Calculated properties

Calculations on Fe2PtPd [I4/mmm] with SevenNet-0 (machine-learned potential) yield an average volume per atom of 14 Å3/atom. With PBE, we obtain for Nb9Ni4Ga [I4/mcm] a cell parameter a of 13.26 Å and a lattice constant c of 5.054 Å. Calculations on ordered Sn0.25Ge0.75Se [Pm] with HSE06@PBE yield a calculated direct gap E_g,dir of 1.185 eV. With r²SCAN, we obtain for Sc5AlN6 [C2/m] (+1% uniaxial strain along [100]) a calculated bandgap of 0.6 eV. With PBE, we obtain for ordered Zn0.5Cd0.5GeO3 [R3] a mass per unit volume of 6.265 g/cm3, a nearest-neighbor distance averaged over all atoms of 1.953 Å and a cell parameter a of 5.125 Å. With bond-order (force field), we obtain for zinc-blende gallium arsenide [F-43m] (-0.75% biaxial strain in the (110) plane) an E_strain of 1.191 meV per atom and an average of the two in-plane principal stresses (tension taken as positive) of -1.127 GPa. Calculations on t-platinum dibismuthide with LDA yield a density of states N(E) averaged over approximately E_F ± 0.2 eV of 0.391 states/eV per atom and a relative energy vs. the Pa-3 polymorph of 29.61 meV per atom. With revPBE, we obtain for manganese telluride (MnTe) [P6_3/mmc] (at 6 GPa) a calculated bandgap of 0.0 eV. When MnTe (P63/mmc) at ambient pressure is measured, the band gap is 1.27 eV. Calculations on Zr2CP [P4/mmm] with r²SCAN yield an average volume per atom of 16 Å3/atom. Calculations on Ge2SSe3 [C2] with SevenNet-0 (machine-learned potential) (remark: without LO-TO splitting) yield a top zone-centre optical mode of 321 cm^-1. Calculations on defect chalcopyrite HgGa2S4 [I-4] (+2% uniaxial strain along [001], other dimensions held) with HSE06@PBE yield a calculated bandgap of 2.6 eV. Experimentally, unstrained HgGa2S4 (defect chalcopyrite, I-4) has a band gap of 2.84 eV (298 K). Calculations on potassium antimonide (K3Sb) [P6_3/mmc] (at 1 GPa) with PBE yield an effective mass of electrons of 0.13 m_e. With LDA, we obtain for GaSc2BN4 [Pm] an average volume per atom of 10 Å3/atom. Calculations on InAl2As3 [P3m1] with PBE yield a mass per unit volume of 4.282 g/cm3, a nearest-neighbor distance averaged over all atoms of 2.506 Å, a cell parameter a of 4.158 Å, a lattice constant c of 10.19 Å and an average distance from the As site to its 4 nearest neighbors of 2.548 Å. Calculations on magnesium iodide (MgI2) [P6_3/mmc] with PBEsol yield an average volume per atom of 40 Å3/atom. Measurements on MgI2 (P-3m1) find a volume of 34.18 Å³/atom (150 K, diffraction). Calculations on In2GeSiO7 [Cm] with PBEsol yield a lowest zone-center optical phonon frequency (negative if imaginary) of 103.9 cm^-1, a ⟨ε_∞⟩ of 3.744 and a long-wavelength refractive index n_∞ averaged over polarisation directions of 1.935. With revPBE, we obtain for rock-salt vanadium carbide [Fm-3m] a density of states N(E) averaged over approximately E_F ± 0.2 eV of 0.576 states/eV per atom and a Fermi velocity averaged over the Fermi surface of 4.607 10⁵ m/s. Calculations on VCrH [Cm] with PBE yield a calculated bandgap of 0.0 eV. With PBEsol, we obtain for sulfur (S) [P3_121] an effective mass of electrons of 1.44 m_e. Calculations on ordered In0.5Ga0.5S [P-6m2] (+3% biaxial strain in the (0001) plane) with optB88-vdW yield an average volume per atom of 26 Å3/atom. Calculations on Si2CN4 [Aea2] (+1% biaxial strain in the (001) plane) with PBE yield a largest Si–ligand distance in the first coordination shell of 1.753 Å and an out-of-plane strain ε_⊥ for the (001) orientation of -0.529 %. With PBE, we obtain for LiScHfZrO6 [I-4] (remark: doubtful) an effective mass of electrons of 3.03 m_e. With PET-OMat-S (machine-learned potential), we obtain for Al3PAs2 [Imm2] a formation energy per atom of -0.5 eV/atom. With GFN1-xTB (tight binding), we obtain for rock-salt InN [Fm-3m] (+1.6% uniaxial strain along [001], other dimensions held) an E_strain of 3.497 meV per atom and a uniaxial stress σ (positive in tension) of 4.279 GPa. Calculations on YGdO3 [P3m1] (+2% uniaxial strain along [1-100], other dimensions held) with PET-OMat-S+D3(BJ) (machine-learned potential) yield an E_strain of 3.939 meV per atom and a uniaxial stress σ (positive in tension) of 4.506 GPa. Calculations on ordered CuRuAs0.5Sb0.5 [P4mm] with PBEsol (remark: doubtful: it includes the strain energy of another functional's geometry) yield a formation energy per atom of 0.0 eV/atom. With PBEsol, we obtain for TiSiC2 [P3m1] an average volume per atom of 12 Å3/atom. Calculations on cobalt trifluoride (CoF3) [R-3c] with PBE yield a spin polarisation of the electronic states near the Fermi level of -58.42 %. With PBEsol, we obtain for α-PbO2-type germanium dioxide an average volume per atom of 9 Å3/atom. In the lab, GeO2 (P42/mnm) shows a volume of 9.26 Å³/atom (diffraction). Calculations on PbSrRu2O6 [Amm2] with SCAN (remark: doubtful: it includes the strain energy of another functional's geometry) yield a formation energy per atom of -1.6 eV/atom. With PBEsol, we obtain for cubic Laves phase HfZn2 a density of states N(E) averaged over approximately E_F ± 0.2 eV of 1.146 states/eV per atom. With PBE+U, we obtain for Mg2CoBiO6 [Cmcm] a maximum site-projected spin moment of 2.390 μB.